Relaxed structures from a DFT study of interstitial As in HfSiO4 (I41/amd)

They can include metastable forms and reference structures, such as a clean host or a free molecule. Learned potentials proposed many of the starting structures, and made any amorphous part.

A periodic cell (AsHf16O64Si16, charge +5), relaxed in HSE06 with forces of up to 0.19 eV/Å left:
97
Lattice="6.5812 -6.5812 5.9708 6.5812 6.5812 5.9708 -6.5812 -6.5812 5.9708" pbc="T T T"
O 1.169 -1.713 2.57
O -1.243 -1.284 2.768
Si 0.135 -1.638 3.78
Hf 3.361 1.552 3.852
O 3.243 -2.887 4.13
O 3.247 -0.478 4.153
O -0.047 -2.86 4.776
O 0.133 -0.392 4.782
Hf -0.004 -4.955 5.216
Si 3.254 -1.697 5.216
O -4.528 -5.099 5.611
O 4.558 -4.816 5.65
O 2.089 -4.998 5.656
O -2.088 -4.888 5.675
O 2.099 1.625 5.676
O 4.519 1.565 5.67
O 2.063 -1.705 6.301
O 4.473 -1.704 6.278
Hf 6.681 4.768 6.546
Hf 6.502 -1.589 6.58
Si -3.325 -5.041 6.675
Si 3.312 -4.815 6.652
Hf 0.02 -1.662 6.708
Si 3.302 1.581 6.746
O 6.499 -6.257 7.066
O -0.014 -6.162 7.1
O 0.012 -3.733 7.112
O 6.77 -3.679 7.052
O 6.63 0.398 7.142
O 6.511 2.821 7.132
O 3.666 -6.193 7.663
O -3.694 -3.716 7.688
O -3.275 -6.127 7.849
O 3.297 0.387 7.813
O 3.325 2.8 7.821
O 3.236 -3.781 7.861
Hf 3.126 -8.405 8.201
Hf -3.286 -8.239 8.202
As 5.324 -6.207 8.201
Si -0.021 -4.951 8.178
Si 7.86 -3.671 8.201
Hf 3.292 -1.655 8.2
Si 6.581 1.611 8.225
O -1.244 -8.236 8.589
O 1.168 -8.204 8.582
O -1.177 -1.682 8.582
O 1.24 -1.653 8.595
O 5.404 -1.644 8.553
O 7.816 -2.063 8.714
O 1.19 -5.021 9.27
O 5.274 -5.032 9.337
O -1.233 -4.901 9.26
O 5.37 1.618 9.303
O 7.798 1.643 9.291
O 7.852 -4.762 9.35
Si -0.049 -8.229 9.656
Si 0.039 -1.66 9.658
Si 6.49 -1.694 9.728
Hf 3.3 1.605 9.711
Hf 9.87 1.651 9.696
Hf 3.136 -4.85 9.855
O 3.246 -9.429 10.115
O 3.225 -6.993 10.059
O 9.969 -2.894 10.078
O 3.319 -2.84 10.13
O 9.914 -0.462 10.119
O 3.351 -0.437 10.094
O -0.004 -9.433 10.726
O -0.067 -7.013 10.733
O 0.063 -2.908 10.713
O 0.002 -0.471 10.747
O 6.643 -0.457 10.728
O 6.432 -2.897 10.792
Hf 0.02 -11.505 11.11
Si 3.25 -8.185 11.184
Hf -0.025 -4.974 11.186
Si 9.928 -1.7 11.189
Si 3.334 -1.616 11.187
Hf 6.608 -4.929 11.263
O 4.479 -4.947 11.627
O 2.042 -4.888 11.66
O 2.11 -1.63 12.243
O 4.488 -8.199 12.255
O 2.057 -8.143 12.295
O 8.683 -1.704 12.258
O 11.12 -1.726 12.315
O 4.514 -1.601 12.279
Si 3.29 -4.911 12.716
Hf 6.556 -1.649 12.661
O 6.572 -6.16 13.094
O 6.6 -3.73 13.101
O 3.269 -6.127 13.792
O 3.296 -3.71 13.779
Hf 3.423 -8.109 14.173
Si 6.583 -4.949 14.172
O 5.371 -4.958 15.249
O 7.801 -4.932 15.243

A periodic cell (AsHf16O64Si16, charge +4, net moment 1 μB), relaxed in HSE06 with forces of up to 0.14 eV/Å left:
97
Lattice="6.5812 -6.5812 5.9708 6.5812 6.5812 5.9708 -6.5812 -6.5812 5.9708" pbc="T T T"
O 1.195 -1.681 2.6
O -1.228 -1.706 2.659
Si 0.059 -1.709 3.737
Hf 3.364 1.548 3.849
O 3.234 -2.884 4.132
O 3.272 -0.475 4.152
O 0.006 -0.413 4.721
O 0.028 -2.88 4.825
Hf 0.014 -4.957 5.231
Si 3.249 -1.693 5.215
O -4.523 -5.099 5.607
O 4.543 -4.805 5.623
O 2.105 -5.041 5.68
O -2.08 -4.88 5.675
O 2.09 1.606 5.664
O 4.516 1.576 5.672
O 2.056 -1.653 6.296
O 4.468 -1.705 6.28
Hf 6.498 -1.592 6.57
Hf 6.626 4.801 6.61
Si -3.321 -5.039 6.669
Si 3.341 -4.864 6.686
Hf 0.018 -1.67 6.704
Si 3.291 1.586 6.742
O 6.437 -6.221 7.034
O 6.788 -3.665 7.032
O -0.025 -6.162 7.108
O 0.016 -3.734 7.131
O 6.558 2.801 7.116
O 6.627 0.386 7.156
O 3.723 -6.153 7.746
O -3.697 -3.712 7.68
O -3.262 -6.12 7.847
O 3.193 -3.755 7.831
O 3.302 0.392 7.812
O 3.295 2.806 7.809
Hf 3.203 -8.371 8.183
Hf -3.294 -8.239 8.198
Si -0.019 -4.954 8.188
Si 7.86 -3.669 8.195
Hf 3.281 -1.655 8.206
Si 6.587 1.61 8.228
As 5.475 -6.145 8.413
O -1.232 -8.24 8.588
O 1.198 -8.189 8.588
O -1.185 -1.685 8.591
O 5.393 -1.653 8.564
O 1.228 -1.65 8.599
O 7.806 -2.062 8.708
O 1.193 -5.026 9.274
O -1.232 -4.898 9.267
O 7.849 -4.776 9.332
O 5.271 -4.705 9.293
O 5.374 1.637 9.302
O 7.804 1.638 9.298
Si -0.027 -8.23 9.65
Si 0.031 -1.666 9.674
Si 6.485 -1.691 9.732
Hf 3.296 1.62 9.705
Hf 9.875 1.653 9.709
Hf 3.16 -4.843 9.819
O 3.217 -9.436 10.122
O 3.317 -6.993 10.062
O 9.933 -2.899 10.063
O 3.274 -2.831 10.135
O 9.892 -0.466 10.096
O 3.343 -0.429 10.1
O -0.004 -9.436 10.719
O -0.065 -7.012 10.733
O 0.047 -2.904 10.734
O 6.634 -0.448 10.723
O 6.475 -2.876 10.819
O -0.005 -0.471 10.751
Hf 0.008 -11.526 11.127
Si 3.262 -8.192 11.178
Hf -0.012 -4.962 11.195
Hf 6.584 -4.921 11.244
Si 9.898 -1.699 11.168
Si 3.305 -1.608 11.196
O 2.054 -4.912 11.643
O 4.484 -4.943 11.624
O 4.49 -8.234 12.261
O 2.063 -8.124 12.285
O 8.676 -1.678 12.255
O 11.096 -1.734 12.264
O 2.088 -1.615 12.26
O 4.505 -1.608 12.273
Si 3.29 -4.912 12.708
Hf 6.563 -1.65 12.676
O 6.566 -6.165 13.074
O 6.599 -3.739 13.102
O 3.276 -6.127 13.784
O 3.293 -3.711 13.774
Hf 3.419 -8.108 14.162
Si 6.583 -4.963 14.168
O 5.368 -4.973 15.241
O 7.797 -4.956 15.24

A periodic cell (AsHf16O64Si16, charge +3), relaxed in HSE06 with forces of up to 0.18 eV/Å left:
97
Lattice="6.5812 -6.5812 5.9708 6.5812 6.5812 5.9708 -6.5812 -6.5812 5.9708" pbc="T T T"
O 1.169 -1.626 2.612
O -1.246 -1.982 2.657
Si -0.017 -1.727 3.719
Hf 3.373 1.548 3.853
O 3.222 -2.875 4.122
O 3.275 -0.471 4.151
O 0.059 -2.895 4.832
O -0.016 -0.474 4.8
Hf 0.017 -4.951 5.226
Si 3.246 -1.691 5.214
O -4.517 -5.085 5.601
O 4.519 -4.808 5.614
O 2.103 -5.042 5.673
O -2.076 -4.88 5.676
O 2.087 1.599 5.652
O 4.518 1.585 5.673
O 4.47 -1.702 6.273
O 2.066 -1.649 6.305
Hf 6.493 -1.584 6.561
Hf 6.596 4.822 6.639
Si -3.32 -5.037 6.663
Si 3.335 -4.901 6.705
Hf 0.022 -1.671 6.691
Si 3.285 1.595 6.74
O 6.439 -6.143 6.96
O 6.802 -3.64 7.026
O -0.025 -6.162 7.11
O 0.017 -3.738 7.129
O 6.607 2.788 7.091
O 6.627 0.384 7.156
O -3.695 -3.714 7.688
O -3.26 -6.118 7.845
O 3.662 -6.138 7.786
O 3.187 -3.74 7.811
O 3.302 0.393 7.804
O 3.263 2.812 7.802
Hf 3.269 -8.334 8.198
Hf -3.312 -8.24 8.192
Si -0.011 -4.953 8.188
Si 7.861 -3.659 8.196
Hf 3.276 -1.659 8.211
Si 6.589 1.615 8.221
As 5.665 -6.076 8.491
O -1.234 -8.237 8.588
O 1.208 -8.192 8.59
O -1.19 -1.694 8.595
O 1.225 -1.653 8.599
O 5.393 -1.646 8.569
O 7.809 -2.063 8.723
O 1.199 -5.013 9.271
O -1.229 -4.896 9.264
O 7.84 -4.794 9.314
O 5.285 -4.589 9.27
O 5.372 1.626 9.292
O 7.805 1.632 9.293
Si -0.019 -8.229 9.644
Si 0.029 -1.67 9.675
Si 6.481 -1.695 9.74
Hf 3.292 1.629 9.693
Hf 9.871 1.657 9.709
Hf 3.203 -4.862 9.773
O 3.189 -9.449 10.141
O 3.338 -7.008 10.08
O 9.925 -2.9 10.069
O 3.252 -2.836 10.133
O 9.884 -0.466 10.091
O 3.334 -0.429 10.104
O -0.01 -9.431 10.719
O -0.061 -7.007 10.725
O 0.038 -2.899 10.743
O -0.013 -0.469 10.738
O 6.63 -0.448 10.726
O 6.502 -2.871 10.838
Hf -0.003 -11.533 11.13
Si 3.255 -8.205 11.187
Hf 0.011 -4.952 11.194
Si 9.888 -1.694 11.17
Si 3.291 -1.615 11.197
Hf 6.571 -4.926 11.261
O 2.07 -4.936 11.618
O 4.494 -4.943 11.618
O 4.481 -8.264 12.272
O 2.059 -8.12 12.297
O 8.676 -1.667 12.256
O 11.095 -1.715 12.253
O 2.076 -1.611 12.267
O 4.499 -1.615 12.268
Si 3.289 -4.914 12.693
Hf 6.574 -1.65 12.687
O 6.56 -6.165 13.085
O 6.595 -3.742 13.104
O 3.285 -6.126 13.775
O 3.281 -3.71 13.76
Hf 3.422 -8.103 14.161
Si 6.578 -4.963 14.174
O 5.357 -4.964 15.238
O 7.793 -4.964 15.24

A periodic cell (AsHf16O64Si16, charge +2, net moment 1 μB), relaxed in HSE06 with forces of up to 0.17 eV/Å left:
97
Lattice="6.5812 -6.5812 5.9708 6.5812 6.5812 5.9708 -6.5812 -6.5812 5.9708" pbc="T T T"
O -1.259 -1.704 2.667
O 1.177 -1.63 2.658
Si -0.036 -1.654 3.737
Hf 3.315 1.609 3.779
O 3.263 -2.881 4.153
O 3.257 -0.454 4.19
O -0.031 -2.865 4.816
O -0.044 -0.439 4.812
Hf 0.036 -4.945 5.223
Si 3.232 -1.671 5.234
O -2.01 -5 5.618
O 2.064 -4.942 5.63
O 4.449 -4.931 5.62
O 2.079 1.655 5.656
O 4.503 1.669 5.663
O -4.366 -5.358 5.754
O 2.033 -1.687 6.315
O 4.422 -1.64 6.343
Si 3.252 -4.944 6.716
Hf -0.005 -1.654 6.724
Hf 6.411 -1.509 6.744
Si 3.286 1.657 6.731
Hf 6.569 4.92 6.732
Si -3.079 -5.113 6.803
O 0.008 -6.16 7.141
O 6.497 -6.147 7.117
O 0 -3.734 7.135
O 6.66 -3.714 7.12
O 6.549 0.471 7.141
O 6.601 2.878 7.133
O 3.276 -6.162 7.766
O -3.213 -3.811 7.795
O 3.285 -3.736 7.789
O 3.29 0.419 7.793
O -3.116 -6.245 7.906
O 3.279 2.84 7.854
Hf -3.316 -8.288 8.23
Hf 3.258 -8.215 8.159
Si 6.596 -4.956 8.214
Si 0.014 -4.942 8.217
Hf 3.245 -1.684 8.219
Si 6.587 1.683 8.21
O -1.241 -8.222 8.583
O -1.231 -1.676 8.636
O 1.195 -1.661 8.635
O 7.777 -1.655 8.581
O 5.35 -1.645 8.629
O 1.201 -8.235 8.693
O 7.824 -4.989 9.265
O -1.191 -4.913 9.307
O 1.232 -4.947 9.286
O 5.379 -4.895 9.272
O 5.371 1.661 9.274
O 7.793 1.651 9.281
Hf 3.361 1.508 9.643
Si -0.079 -8.181 9.697
Hf 3.302 -4.92 9.691
Si -0.017 -1.69 9.699
Si 6.587 -1.66 9.696
Hf 9.837 1.634 9.678
O 3.393 -7.003 10.034
O 3.261 -2.884 10.118
O 9.841 -2.866 10.106
O 3.306 -0.491 10.086
O 9.859 -0.447 10.123
O 3.177 -9.478 10.317
O -0.25 -9.361 10.802
O -0.093 -6.969 10.777
O 0.005 -2.873 10.79
O 6.592 -2.872 10.77
O -0.04 -0.479 10.776
O 6.592 -0.443 10.767
Hf -0.177 -11.647 11.129
Si 3.357 -8.068 11.199
Hf 0.012 -4.914 11.189
Hf 6.587 -4.945 11.199
Si 3.275 -1.682 11.203
Si 9.85 -1.666 11.197
O 2.087 -4.975 11.605
O 4.512 -4.966 11.613
As 1.805 -10.064 11.75
O 2.025 -7.975 12.171
O 4.484 -8.183 12.318
O 4.495 -1.675 12.255
O 8.645 -1.663 12.285
O 11.064 -1.67 12.271
O 2.066 -1.65 12.281
Si 3.296 -4.965 12.683
Hf 6.554 -1.655 12.684
O 6.617 -6.16 13.116
O 6.596 -3.729 13.119
O 3.283 -6.17 13.778
O 3.287 -3.756 13.763
Hf 3.297 -8.218 14.235
Si 6.609 -4.945 14.185
O 5.356 -4.983 15.235
O 7.793 -4.947 15.319

A periodic cell (AsHf16O64Si16, charge +1), relaxed in HSE06 with forces of up to 0.18 eV/Å left:
97
Lattice="6.5812 -6.5812 5.9708 6.5812 6.5812 5.9708 -6.5812 -6.5812 5.9708" pbc="T T T"
O -1.265 -1.701 2.676
O 1.171 -1.631 2.651
Si -0.037 -1.658 3.736
Hf 3.338 1.626 3.772
O 3.248 -2.869 4.141
O 3.265 -0.45 4.166
O -0.029 -2.868 4.819
O -0.042 -0.441 4.806
Hf 0.01 -4.947 5.232
Si 3.235 -1.663 5.221
O -4.422 -5.487 5.643
O -2.045 -4.976 5.626
O 2.062 -4.939 5.637
O 4.466 -4.939 5.621
O 2.077 1.652 5.663
O 4.511 1.658 5.67
O 2.031 -1.681 6.303
O 4.413 -1.61 6.344
Si 3.268 -4.953 6.71
Hf -0.007 -1.657 6.727
Hf 6.425 -1.556 6.715
Si 3.288 1.655 6.729
Hf 6.559 4.932 6.727
Si -3.182 -4.958 6.787
O 0.022 -6.156 7.134
O 6.508 -6.146 7.127
O 6.683 -3.709 7.135
O 6.563 0.449 7.142
O 6.596 2.869 7.138
O -0.008 -3.733 7.151
O 3.279 -6.164 7.777
O 3.299 -3.74 7.782
O 3.29 0.415 7.788
O 3.285 2.839 7.844
O -3.224 -6.171 7.857
O -3.031 -3.786 7.973
Hf -3.326 -8.232 8.204
Hf 3.244 -8.226 8.188
Si 0.02 -4.952 8.224
Si 6.604 -4.954 8.215
Hf 3.256 -1.689 8.207
Si 6.59 1.666 8.21
O -1.255 -8.161 8.558
O 1.202 -1.656 8.638
O 5.361 -1.666 8.613
O 7.791 -1.659 8.596
O -1.218 -1.648 8.641
O 1.175 -8.272 8.705
O -1.154 -4.987 9.342
O 7.822 -4.967 9.279
O 1.249 -4.941 9.281
O 5.383 -4.899 9.273
O 5.372 1.642 9.274
O 7.792 1.648 9.287
Hf 3.351 1.492 9.647
Si -0.115 -8.203 9.703
Hf 3.308 -4.924 9.692
Si -0.011 -1.675 9.71
Si 6.589 -1.66 9.69
Hf 9.848 1.649 9.684
O 3.368 -7.003 10.06
O 3.264 -2.894 10.118
O 3.343 -0.516 10.054
O 9.856 -0.436 10.137
O 9.835 -2.85 10.164
O 3.21 -9.465 10.263
O -0.417 -9.365 10.775
O -0.05 -6.99 10.786
O -0.003 -2.877 10.786
O 6.587 -2.867 10.772
O -0.057 -0.473 10.785
O 6.581 -0.442 10.763
Hf -0.111 -11.588 11.116
Si 3.358 -8.097 11.205
Hf 0.021 -4.929 11.197
Hf 6.592 -4.943 11.19
Si 3.272 -1.681 11.192
Si 9.844 -1.64 11.227
O 2.092 -4.974 11.611
O 4.514 -4.962 11.613
As 1.899 -10.135 11.744
O 2.025 -8.063 12.183
O 4.486 -1.662 12.25
O 4.489 -8.189 12.32
O 2.058 -1.664 12.264
O 11.057 -1.656 12.297
O 8.634 -1.638 12.31
Si 3.301 -4.956 12.691
Hf 6.544 -1.649 12.684
O 6.605 -6.16 13.096
O 6.575 -3.726 13.106
O 3.285 -6.168 13.777
O 3.291 -3.737 13.761
Si 6.596 -4.947 14.165
Hf 3.307 -8.238 14.265
O 5.359 -4.984 15.225
O 7.796 -4.952 15.265

A periodic cell (AsHf16O64Si16, net moment 1 μB), relaxed in HSE06 with forces of up to 0.12 eV/Å left:
97
Lattice="6.5812 -6.5812 5.9708 6.5812 6.5812 5.9708 -6.5812 -6.5812 5.9708" pbc="T T T"
O -1.236 -1.65 2.647
O 1.145 -2.012 2.675
Si -0.028 -1.709 3.734
Hf 3.356 1.683 3.741
O 3.303 -0.436 4.135
O 3.329 -2.868 4.178
O 0.036 -0.428 4.735
O -0.078 -2.86 4.87
Hf -0.01 -4.928 5.229
Si 3.29 -1.631 5.232
O -4.455 -4.623 5.47
O -2.074 -4.852 5.565
O 2.08 -4.924 5.63
O 4.513 -4.949 5.635
O 2.069 1.635 5.624
O 4.488 1.628 5.636
O 2.066 -1.637 6.294
O 4.5 -1.616 6.308
Si 3.292 -4.924 6.707
Si -3.272 -4.816 6.658
Hf -0.013 -1.64 6.718
Hf 6.579 -1.626 6.705
Si 3.269 1.641 6.71
Hf 6.538 4.822 6.727
O 0.02 -6.132 7.139
O 6.518 -3.7 7.091
O 6.599 0.414 7.133
O 6.505 2.8 7.094
O -0.017 -3.708 7.152
O 6.484 -6.141 7.251
As -4.6 -6.285 7.656
O -2.649 -6.055 7.785
O 3.285 -6.132 7.786
O -3.227 -3.656 7.801
O 3.28 -3.704 7.767
O 3.277 0.436 7.791
O 3.276 2.868 7.768
Hf -3.238 -8.333 8.247
Hf 3.283 -8.203 8.207
Si -0.007 -4.92 8.216
Si 6.474 -4.807 8.249
Hf 3.282 -1.634 8.213
Si 6.58 1.621 8.21
O -1.182 -8.273 8.615
O 1.224 -8.209 8.622
O 7.785 -1.65 8.633
O -1.216 -1.587 8.645
O 1.204 -1.634 8.636
O 5.363 -1.631 8.623
O 1.213 -4.928 9.282
O 5.286 -4.87 9.311
O 5.37 1.639 9.27
O 7.791 1.643 9.284
O -1.164 -4.846 9.358
O 7.677 -4.697 9.354
Si 0.016 -8.217 9.693
Hf 3.25 -4.921 9.705
Si -0.002 -1.612 9.722
Si 6.568 -1.632 9.708
Hf 9.861 1.632 9.712
Hf 3.291 1.693 9.676
O 3.342 -9.372 10.06
O 3.271 -6.974 10.124
O 3.316 -2.851 10.07
O 9.874 -2.85 10.131
O 9.857 -0.428 10.125
O 3.253 -0.415 10.159
O -0.015 -9.424 10.763
O -0.008 -7.003 10.764
O -0.049 -2.844 10.781
O 6.534 -2.821 10.811
O 0.039 -0.415 10.83
O 6.565 -0.414 10.779
Hf 0.012 -11.473 11.137
Si 3.292 -8.2 11.182
Hf -0.001 -4.935 11.191
Hf 6.556 -4.917 11.203
Si 3.272 -1.676 11.184
Si 9.854 -1.638 11.2
O 2.061 -4.919 11.622
O 4.485 -4.937 11.622
O 2.032 -1.882 12.202
O 2.071 -8.226 12.253
O 4.498 -8.183 12.268
O 4.473 -1.684 12.275
O 8.641 -1.633 12.266
O 11.071 -1.638 12.269
Si 3.278 -4.954 12.69
Hf 6.562 -1.631 12.683
O 6.56 -6.148 13.076
O 6.573 -3.721 13.093
O 3.264 -6.162 13.764
O 3.306 -3.772 13.797
Hf 3.287 -8.209 14.183
Si 6.563 -4.94 14.155
O 7.776 -4.948 15.217
O 5.366 -4.946 15.254

A periodic cell (AsHf16O64Si16, charge -1), relaxed in HSE06 with forces of up to 0.13 eV/Å left:
97
Lattice="6.5812 -6.5812 5.9708 6.5812 6.5812 5.9708 -6.5812 -6.5812 5.9708" pbc="T T T"
As 1.297 0.276 1.293
O -1.167 -1.659 2.631
O 1.256 -2.099 2.76
Si 0.032 -1.722 3.73
Hf 3.259 1.67 3.765
O 3.356 -2.856 4.144
O 3.216 -0.434 4.098
O 0.074 -0.454 4.754
O -0.089 -2.878 4.867
Hf 0.017 -4.949 5.224
Si 3.286 -1.632 5.204
O -4.359 -4.508 5.475
O -2.021 -4.934 5.628
O 2.062 -4.935 5.645
O 4.443 -4.829 5.554
O 4.495 1.607 5.627
O 2.087 1.614 5.682
O 2.078 -1.672 6.288
O 4.496 -1.595 6.284
Si -3.264 -4.817 6.648
Si 3.298 -4.926 6.697
Hf -0.005 -1.663 6.703
Hf 6.579 -1.669 6.704
Si 3.306 1.621 6.733
Hf 6.532 4.819 6.69
O 0.004 -6.165 7.142
O 5.891 -6.046 7.061
O 6.604 0.389 7.129
O 6.537 2.777 7.089
O -0.002 -3.735 7.157
O 6.522 -3.674 7.164
O -3.204 -6.135 7.695
O 3.254 -6.142 7.775
O -3.259 -3.71 7.823
O 3.308 -3.723 7.779
O 3.315 0.413 7.807
O 3.306 2.847 7.79
Hf -3.31 -8.333 8.2
Hf 3.31 -8.215 8.203
Si -0.012 -4.955 8.217
Hf 3.292 -1.65 8.209
Si 6.598 1.601 8.204
Si 6.582 -4.881 8.273
O 1.219 -8.257 8.633
O -1.22 -8.248 8.624
O -1.221 -1.66 8.605
O 1.211 -1.677 8.623
O 7.793 -1.661 8.648
O 5.362 -1.619 8.629
O -1.231 -4.973 9.287
O 1.206 -4.949 9.289
O 5.389 1.622 9.275
O 7.811 1.618 9.275
O 5.369 -4.923 9.359
O 7.743 -4.587 9.476
Si -0.004 -8.266 9.698
Hf 3.299 -4.938 9.691
Si -0.015 -1.676 9.687
Si 6.567 -1.645 9.715
Hf 9.889 1.64 9.704
Hf 3.312 1.678 9.691
O 3.411 -9.372 10.039
O 3.284 -6.99 10.113
O 3.366 -2.869 10.057
O 9.889 -2.86 10.128
O 9.871 -0.439 10.13
O 3.224 -0.435 10.185
O -0.049 -2.912 10.739
O -0.026 -9.465 10.779
O 0.001 -7.04 10.761
O 6.492 -2.813 10.843
O -0.035 -0.488 10.775
O 6.588 -0.421 10.776
Si 3.302 -8.217 11.175
Hf 0.001 -4.981 11.181
Hf 6.579 -4.92 11.217
Si 3.296 -1.712 11.19
Si 9.847 -1.654 11.2
Hf -0.005 -11.553 11.259
O 4.495 -4.957 11.619
O 2.074 -4.947 11.613
O 2.08 -8.241 12.246
O 2.119 -2.041 12.237
O 4.497 -8.208 12.269
O 8.633 -1.652 12.267
O 11.043 -1.714 12.279
O 4.498 -1.646 12.28
Si 3.289 -4.969 12.685
Hf 6.562 -1.655 12.698
O 6.583 -6.179 13.094
O 6.583 -3.748 13.129
O 3.267 -6.184 13.754
O 3.374 -3.789 13.797
Hf 3.281 -8.223 14.181
Si 6.596 -4.98 14.192
O 7.819 -4.997 15.242
O 5.383 -5.004 15.261

A periodic cell (AsHf16O64Si16, charge -2, net moment 1 μB), relaxed in HSE06 with forces of up to 0.10 eV/Å left:
97
Lattice="6.5812 -6.5812 5.9708 6.5812 6.5812 5.9708 -6.5812 -6.5812 5.9708" pbc="T T T"
O -1.073 -2.268 2.524
O 1.252 -1.63 2.655
Si -0.008 -1.59 3.729
Hf 3.294 1.627 3.716
O 3.334 -2.864 4.133
O 3.312 -0.443 4.165
O -0.011 -2.83 4.826
O 0.367 -0.488 4.978
Hf 0.013 -4.899 5.189
Si 3.316 -1.669 5.228
O -2.036 -4.94 5.621
O -4.418 -4.831 5.557
O 2.081 -4.83 5.56
O 4.528 1.628 5.639
O 2.106 1.663 5.629
O 4.495 -5.039 5.677
O 4.538 -1.665 6.296
O 2.152 -1.756 6.353
Si 3.229 -4.971 6.704
Si -3.26 -4.934 6.687
Hf 6.59 -1.693 6.726
Hf 0.041 -1.639 6.692
Si 3.31 1.617 6.706
Hf 6.606 4.901 6.713
O 7.002 -6.094 6.932
O 6.714 2.776 7.022
O -0.003 -6.146 7.118
O 6.567 -3.759 7.095
O 0.008 -3.729 7.119
O 6.606 0.384 7.132
O -3.265 -6.161 7.749
O 2.816 -6.165 7.689
O 3.335 -3.77 7.796
O -3.243 -3.738 7.78
O 3.301 0.395 7.77
O 3.279 2.817 7.784
Hf -3.297 -8.231 8.194
Hf 3.262 -8.246 8.178
Si 6.598 -5.003 8.181
Si 0 -4.937 8.195
Hf 3.314 -1.687 8.215
Si 6.61 1.634 8.168
O 1.17 -8.306 8.579
O -1.229 -8.217 8.625
O -1.217 -1.667 8.598
O 1.224 -1.668 8.621
O 7.809 -1.68 8.636
O 5.387 -1.634 8.644
As 5.134 -6.6 8.897
O 5.391 1.615 9.242
O -1.221 -4.962 9.262
O 7.843 -4.966 9.266
O 1.176 -4.871 9.308
O 7.812 1.667 9.252
O 5.519 -4.374 9.4
Si -0.007 -8.242 9.691
Hf 3.27 -4.95 9.707
Si -0.006 -1.661 9.677
Si 6.606 -1.645 9.718
Hf 9.886 1.64 9.697
Hf 3.319 1.662 9.677
O 3.328 -9.417 10.089
O 9.908 -2.87 10.097
O 3.285 -2.848 10.105
O 3.293 -0.421 10.119
O 9.849 -0.445 10.103
O 2.835 -7.02 10.196
O -0.016 -0.439 10.722
O 0.001 -9.449 10.768
O -0.005 -7.033 10.769
O -0.023 -2.862 10.765
O 6.607 -0.398 10.756
O 6.699 -2.791 10.861
Hf 0.052 -11.539 11.197
Si 3.225 -8.218 11.183
Hf 0.028 -4.96 11.173
Hf 6.614 -4.914 11.186
Si 9.885 -1.66 11.176
Si 3.303 -1.645 11.181
O 4.524 -5.002 11.61
O 2.101 -4.904 11.608
O 4.49 -8.152 12.211
O 8.675 -1.707 12.248
O 4.523 -1.648 12.248
O 11.098 -1.627 12.243
O 2.074 -8.349 12.325
O 2.099 -1.692 12.257
Si 3.311 -4.95 12.68
Hf 6.599 -1.634 12.684
O 6.577 -6.158 13.143
O 6.562 -3.736 13.093
O 3.27 -6.161 13.759
O 3.336 -3.734 13.753
Hf 3.3 -8.245 14.156
Si 6.579 -4.935 14.185
O 7.807 -4.931 15.241
O 5.366 -4.93 15.259

A periodic cell (AsHf16O64Si16, charge -3), relaxed in HSE06 with forces of up to 0.12 eV/Å left:
97
Lattice="6.5812 -6.5812 5.9708 6.5812 6.5812 5.9708 -6.5812 -6.5812 5.9708" pbc="T T T"
As 1.318 0.246 1.286
O -1.205 -1.633 2.627
O 1.181 -2.11 2.699
Si 0.001 -1.741 3.715
Hf 3.289 1.665 3.716
O 3.239 -2.782 4.072
O 3.175 -0.401 4.15
O 0.068 -0.491 4.758
O -0.083 -2.899 4.861
Si 3.263 -1.639 5.2
Hf 0.093 -4.971 5.284
O 4.477 -4.54 5.351
O -4.355 -4.57 5.47
O -2.041 -4.993 5.633
O 4.506 1.601 5.642
O 2.221 -5.023 5.685
O 2.092 1.626 5.682
O 2.079 -1.711 6.311
O 4.495 -1.617 6.256
Si -3.299 -5.007 6.73
Si 3.647 -5.032 6.717
Hf -0.005 -1.671 6.7
Hf 6.581 -1.669 6.698
Si 3.308 1.606 6.735
Hf 6.517 4.79 6.677
O 5.338 -5.657 7.055
O 0.034 -3.749 7.147
O 6.617 0.383 7.144
O 6.541 2.755 7.105
O 0.051 -6.17 7.179
O 6.602 -3.619 7.196
O 3.132 -6.184 7.838
O 3.443 -3.774 7.782
O -3.315 -3.736 7.8
O 3.317 0.379 7.79
O 3.314 2.83 7.792
O -2.69 -6.067 7.903
Hf -3.383 -8.168 8.18
Hf 3.275 -8.216 8.206
Si 0.013 -4.945 8.24
Si 6.492 -4.933 8.206
Hf 3.298 -1.702 8.197
Si 6.594 1.586 8.229
O -1.229 -8.28 8.624
O 1.201 -8.273 8.628
O -1.218 -1.684 8.584
O 1.205 -1.688 8.643
O 5.364 -1.604 8.628
O 7.796 -1.628 8.673
O 1.229 -4.918 9.308
O 5.389 1.607 9.289
O 7.797 1.607 9.314
O 5.377 -4.93 9.417
O -1.146 -4.836 9.366
O 7.726 -4.642 9.443
Si -0.019 -8.263 9.692
Hf 3.302 -4.967 9.688
Si -0.036 -1.665 9.69
Si 6.562 -1.638 9.72
Hf 3.316 1.656 9.727
Hf 9.89 1.694 9.686
O 3.394 -9.384 10.046
O 3.275 -7.012 10.146
O 3.369 -2.891 10.05
O 9.889 -2.851 10.118
O 9.904 -0.435 10.12
O 3.21 -0.472 10.156
O -0.009 -7.024 10.742
O 0.023 -9.446 10.78
O -0.058 -2.885 10.759
O 6.476 -2.808 10.836
O -0.122 -0.465 10.76
O 6.575 -0.428 10.8
Si 3.296 -8.245 11.188
Hf 0.01 -4.965 11.19
Hf 6.605 -4.924 11.182
Si 3.267 -1.733 11.174
Si 9.831 -1.644 11.188
Hf -0.023 -11.537 11.258
O 2.083 -4.95 11.613
O 4.507 -4.964 11.643
O 2.058 -2.059 12.174
O 8.61 -1.675 12.247
O 2.081 -8.241 12.26
O 4.499 -8.236 12.268
O 11.021 -1.687 12.282
O 4.457 -1.63 12.27
Si 3.292 -4.95 12.698
Hf 6.534 -1.662 12.708
O 6.624 -6.196 13.071
O 6.607 -3.753 13.103
O 3.253 -6.185 13.743
O 3.326 -3.748 13.776
Hf 3.275 -8.248 14.18
Si 6.614 -4.989 14.161
O 5.374 -5.023 15.167
O 7.821 -5.002 15.224
